According to r2SCAN meta-GGA, Nb5Si3 (space group I4/mcm) has a formation energy of -0.69 eV/atom. In experiments on it, the formation enthalpy is -485.3 kJ/mol (298 K). At the r²SCAN+rVV10 level, Cs₃PtO₄ (space group No. 139) shows a formation energy of -1.26 eV/atom. At the r2SCAN meta-GGA level, PtCuAl (space group No. 194) shows a formation energy of -0.66 eV/atom. According to GGA-PBE, Mo(OH)₃ (space group No. 2) has a formation energy of -1.16 eV/atom. At the HSE06 hybrid DFT level, BaPb₂MgF₈ (space group No. 123) shows a formation energy of -3.07 eV/atom. At the r2SCAN meta-GGA level, Th3Fe4Si4 (space group I4/mmm) (no spin) shows a formation energy of -0.50 eV/atom. According to r2SCAN meta-GGA, gallium monoiodide (space group No. 63) has a formation energy of -0.30 eV/atom. According to r²SCAN+U, CoThI₅Br (space group No. 1) has a formation energy of -1.06 eV/atom. According to r2SCAN meta-GGA, Pt₂AgSi (space group No. 63) has a formation energy of -0.46 eV/atom. According to r2SCAN meta-GGA, defect chalcopyrite cadmium gallium telluride (space group No. 82) has a formation energy of -0.47 eV/atom. According to GGA-PBE, CuGaF₆ (space group No. 150) has a formation energy of -1.92 eV/atom. At the r2SCAN meta-GGA level, RbCaO₃(O₂)₂ (space group No. 6) shows a formation energy of -0.96 eV/atom. At the r2SCAN meta-GGA level, Ti₂FeRu (space group No. 225) shows a formation energy of -0.51 eV/atom. According to r2SCAN meta-GGA, triiron boride (space group No. 182) has a formation energy of 0.10 eV/atom. At the HSE06 hybrid DFT level, B1 strontium oxide shows a formation energy of -2.76 eV/atom. As measured, it has a formation enthalpy of -591.3 kJ/mol (298 K). According to r2SCAN meta-GGA, Co2ReO6 (space group P42/mnm) has a formation energy of -1.48 eV/atom. According to GGA-PBE, RbLiCrO4 (space group P31c) has a formation energy of -2.07 eV/atom. According to r2SCAN meta-GGA, Tl₂PbMo₂O₈ (space group No. 166) has a formation energy of -1.79 eV/atom. According to r²SCAN+U, KV₃O₅ (space group No. 4) has a formation energy of -2.40 eV/atom. According to r2SCAN meta-GGA, SrYb (space group No. 227) has a formation energy of 0.10 eV/atom. At the r2SCAN meta-GGA level, YPd5Al2 (space group I4/mmm) shows a formation energy of -0.96 eV/atom. At the r²SCAN+U level, Rb2CrO3 (space group Pbcn) shows a formation energy of -1.99 eV/atom. At the r²SCAN+U level, Mg₇Fe₃O₁₀ (space group No. 123) shows a formation energy of -2.55 eV/atom. According to r²SCAN+rVV10, CrV₃O₅F (space group No. 1) has a formation energy of -2.63 eV/atom. At the GGA-PBE level, DyPtSb (space group F-43m) shows a formation energy of -1.21 eV/atom. According to r2SCAN meta-GGA, BaP₂N₄ (space group No. 162) has a formation energy of -1.04 eV/atom. According to r2SCAN meta-GGA, RaBa2AsAt3 (space group Pmmm) has a formation energy of -1.67 eV/atom. According to r2SCAN meta-GGA, anosovite-type tantalum(V) nitride has a formation energy of -1.27 eV/atom. Experiment gives Ta3N5 (Cmcm) a formation enthalpy of -849.8 kJ/mol, or -1.101 eV/atom (powder, high-temperature oxide melt drop solution calorimetry). At the r2SCAN meta-GGA level, ScNbNi2Sn2 (space group P-4m2) shows a formation energy of -0.54 eV/atom. According to r²SCAN+rVV10, vanadium(III) oxychloride (space group No. 59) has a formation energy of -2.26 eV/atom. As measured, it has a formation enthalpy of -607 kJ/mol (298 K). According to r2SCAN meta-GGA, Na₂(BF₄)F (space group No. 13) has a formation energy of -2.99 eV/atom. According to r²SCAN+U, LiCuCoF6 (space group Pc) has a formation energy of -2.19 eV/atom.